DFT results

| Compound | Space group | Case | Functional | Result | experiment |
|---|---|---|---|---|---|
| Mg3IrO6 | R-3 | - | r2SCAN | magnetic moment per atom 0.0 μ_B/atom | - |
| ScAlO3 perovskite | Pnma | - | r2SCAN | bulk elastic modulus 229 GPa | bulk modulus 218 GPa (orthorhombic perovskite, 298 K) |
| Sc4HfN4 | I4/m | - | r2SCAN | G 127 GPa; Young's modulus E 309 GPa | - |
| Li2MoO4 | R-3 | - | r2SCAN+U | theoretical energy gap 4.9 eV | - |
| Li3SrCuN2 | Imma | - | r2SCAN | formation energy from the elements -0.5 eV per atom | - |
| rutile RuO2 | - | - | derived from our DFT code (r2SCAN) and from the RPA on formation and cohesion (on r2SCAN's orbitals) | RPA–DFT formation energy discrepancy 0.183 eV per atom | - |
| AgCoPO4 | Pnma | - | r2SCAN+U+rVV10 | theoretical direct band gap 2.47 eV | - |
| D022-TiGa3 | - | - | r2SCAN | mean atomic volume 15 Å³ per atom | volume 15.75 Å³/atom (diffraction) |
| TiFeSi | P-62m | (140) surface | r2SCAN | workfunction 4.2 eV | - |
| Li2NbO3 | Immm | - | r2SCAN | ρ 4.68 g/cm^3; energy above the convex hull of competing phases 82 meV/atom; density of states at the Fermi energy 0.22 per eV per atom | - |
| beta-WB | Cmcm | - | r2SCAN | magnetic moment per atom 0.0 μ_B/atom | - |
| Ag2BeSnTe4 | I-42m | - | r2SCAN+rVV10 | mean atomic volume 30 Å³ per atom | - |
| NaCu3F7 | C2/c | - | HSE06 | bulk modulus K at the HSE06 level 60 GPa; shear modulus calculated with the HSE06 hybrid functional 29 GPa; HSE06 Young's modulus 76 GPa | - |
| Na2MnSn3O8 | R3m | - | r2SCAN | largest e_33 over all crystal orientations 0.50 C/m2; d_33,max 10.3 pC/N; largest shear piezoelectric strain constant 22.6 pC/N; d_h 5.0 pC/N; minimum principal piezoelectric strain coefficient for a field along the polar axis -0.9 pC/N; maximum e31,f 0.74 C/m2 | - |
| ramsdellite TiO2 | - | - | HSE06 | theoretical direct band gap 4.28 eV; ρ 3.89 g/cm^3; energy above the convex hull of competing phases 62 meV/atom | density 3.87 g/cm³ (TiO2-R (ramsdellite)); TiO2 (anatase, I41/amd): smallest direct gap 3.5 eV |
| GeV4S8 | F-43m | - | HSE06 | theoretical direct band gap 1.05 eV | band gap 0.35 eV (cubic lacunar spinel, single crystal, 300 K, infrared reflectivity) |
| HfNb2C2 | C2/c | (10-1) surface | r2SCAN | workfunction 4.0 eV | - |
| ZrNi4As2 | P4_2/mnm | double counting: fixed, bands: r2scan, kelvin: 600 | r2SCAN+DMFT at 600 K with a fixed double counting, paramagnetic | PM-state E_gap (DMFT) 0.0 eV; DMFT mass enhancement 1.35; Sommerfeld coefficient γ per formula unit from DMFT 20.3 mJ/(mol K²); maximum persistent local magnetic moment along one axis in the paramagnetic state (DMFT) 0.09 Bohr magnetons; maximum instantaneous local moment along a single axis (DMFT) 0.97 Bohr magnetons | - |
| calcite-type VBO3 | - | - | r2SCAN+U | largest atomic magnetic moment 1.61 Bohr magnetons; volume magnetization μ_0M 0.52 T; energy of the lowest non-ferromagnetic order relative to the ferromagnetic state 7 meV per magnetic atom | saturation moment per atom 0.362 μB (single crystal, static magnetisation) |
| K2NaSb | P6_3/mmc | - | derived from VASP (r2SCAN) and from the RPA on formation and cohesion (on r2SCAN's orbitals) | RPA–DFT formation energy discrepancy 0.032 eV per atom | - |
| Ti6MoCo5 | Immm | - | r2SCAN | mean atomic volume 14 Å³ per atom | - |
| Ti3ZnO | Cmcm | (130) surface plane | r2SCAN | surface energy 1.8 J/m2 | - |
| YIr2Si2 | I4/mmm | - | r2SCAN | formation energy from the elements -1.2 eV per atom | - |
| GeSi3 | P-4m2 | - | HSE06, with r2SCAN's spin-orbit correction | theoretical bandgap of the PV cell absorber 0.88 eV | - |
| MgAl2Te4 | I-4 | - | diffusion Monte Carlo on cohesion (with LDA's fixed nodes) | diffusion Monte Carlo cohesive energy 3.38 eV per atom | - |
| Ca13Al14 | C2/m | - | r2SCAN+rVV10 | mean atomic volume 26 Å³ per atom | - |
| Na4BaSb2 | R-3m | - | HSE06 | theoretical direct band gap 1.44 eV | - |
| MgCoNi | Amm2 | - | PBEsol+DMFT at 600 K with a fixed double counting | proportion of states on the magnetic ions at the poorer edge of the DMFT band gap, defined as 0 if the gap is absent or set by a broad band 0.00 %; DMFT lasting moment m averaged over the Co sites 0.58 Bohr magnetons | - |
| MgScCrS4 | Imma | - | r2SCAN | formation energy from the elements -1.6 eV per atom | - |
| Zn2Sn2Sb3N | C2 | (110) surface plane | r2SCAN | surface energy 0.5 J/m2 | - |
| Sc4C3 | I-43d | - | r2SCAN+rVV10 | magnetic moment per atom 0.0 μ_B/atom | - |
| BaSr2MgSi2O8 | P-3m1 | - | G0W0@r2SCAN | theoretical smallest vertical QP gap minus fundamental QP gap (G₀W₀ without e–h interaction) 0.19 eV | - |